## berlinite aluminium orthophosphate (P3₁21)
PBE results
cell volume per atom: 14 Å^3/atom
measured: volume = 12.88 Å³/atom (298 K, diffraction)

## ordered CuAl₀.₅Ga₀.₅O₂ (P-3m1)
MACE-MPA-0 (machine-learned potential) results
cell volume per atom: 11 Å^3/atom

## Al₂NP (P3m1), -2% (0001) biaxial strain
PBEsol+D3(BJ) results
cell volume per atom: 14 Å^3/atom

## V3As2O8 (P-1)
PBE+U results
cell volume per atom: 12 Å^3/atom

## 2H-zinc monoselenide
PET-OMAD-S (machine-learned potential) results
cell volume per atom: 22 Å^3/atom
measured: volume = 22.39 Å³/atom (diffraction)

## Ni4AuCuSn2 (Amm2), +0.5% uniaxial strain along [100]
PBEsol results
cell volume per atom: 14 Å^3/atom

## WNb (Pm-3m)
rev-vdW-DF2 results
cell volume per atom: 17 Å^3/atom

## B2 ruthenium monosilicide, -2% uniaxial deformation along [110]
PBE results
cell volume per atom: 13 Å^3/atom